crystal; symmetry; case; functional; remark; WF [eV]; experiment
tetragonal VO; P4/nmm; (001)-oriented surface, film thickness 8.9 Å; PBEsol; -; 3.42; -
GdB₂; -; thin (11-20)-oriented layer, about 8 Å thick, with scandium in place of the outermost gadolinium; HSE06; -; 3.70; -
tetragonal Y₄Sc₃; I4/mmm; (110)-oriented surface, film thickness 12.1 Å; r2SCAN; -; 2.77; -
tetragonal Sc₅Ru₄Au; P4/mmm; (110)-oriented surface, film thickness 9.1 Å; r²SCAN+SOC; -; 4.03; -
tetragonal Ir₂PdSi₂; P4/mbm; (100)-oriented surface, film thickness 7.0 Å; PBEsol; -; 5.07; -
monoclinic TiV₅; C2/m; (110)-oriented surface, film thickness 14.5 Å; PBEsol; -; 3.94; -
B20 NiSi; P213; (001) surface, 4.5 Å film; PBEsol; -; 4.82; NiSi (Pnma): work function 4.82 eV
Hf3TiBi4; Pmmn; sheet, 2 layers; r²SCAN+SOC; -; 4.42; -
monoclinic Hf₂NiGe₂; C2/m; (010)-oriented surface, film thickness 3.9 Å; BLYP; -; 4.04; -
orthorhombic CoNiB; Fdd2; (010)-oriented surface, film thickness 9.2 Å; HSE06; -; 5.13; -
rhombohedral Pt₂NiAl₄; R-3m; (10-10)-oriented surface, film thickness 6.0 Å; LDA; -; 4.51; -
monoclinic HfCrS₂Te₂; P2/m; nanosheet, thickness 1 layer; r²SCAN+rVV10; -; 5.61; -
MgHf5Ir6; Immm; (001) surface, 13.0 Å film; HSEsol; -; 4.65; -
MoRh; P4/mmm; (110) surface, 11.5 Å film; r2SCAN; -; 4.47; -
Y₂PtGa₂; -; thin (010)-oriented layer, slab thickness of about 8 Å, indexed in the ordered cell, Ga atoms nearest the surface replaced with Pb; r2SCAN; -; 3.82; -
Pd₂Al; -; thin (001)-oriented layer, about 15 Å thick, with silver in place of the outermost palladium; LDA; doubtful; 4.77; -
Ti₂NbRu₃; -; thin (110)-oriented layer, film thickness ~9 Å, {110}-oriented with respect to the parent cubic axes, Co in place of the outermost Ru; PBEsol; -; 4.21; -
MnP-type IrSi; Pnma; (010)-oriented surface, film thickness 9.7 Å; PBEsol; -; 4.92; IrSi (Pnma): work function 5.08 eV (photoemission in UHV)
tetragonal Ca₂BiAs; P4/mmm; (110)-oriented surface, film thickness 12.5 Å; PBEsol; -; 3.52; -
hexagonal Ti₂InN; P6₃/mmc; (10-10)-oriented surface, film thickness 7.9 Å; LDA; -; 3.61; -
monoclinic AgIn; P2₁/m; (100)-oriented surface, film thickness 13.0 Å; LDA; -; 4.11; -
monoclinic Ga₂Al₃O₈; C2/m; (100)-oriented surface, film thickness 13.5 Å; PBEsol; -; 6.96; -
tetragonal YSc₂Al; P4mm; (110)-oriented surface, film thickness 9.4 Å; LDA; -; 2.78; -
orthorhombic Ni₅Si; Pmmn; (010)-oriented surface, film thickness 10.9 Å; WC; -; 4.27; -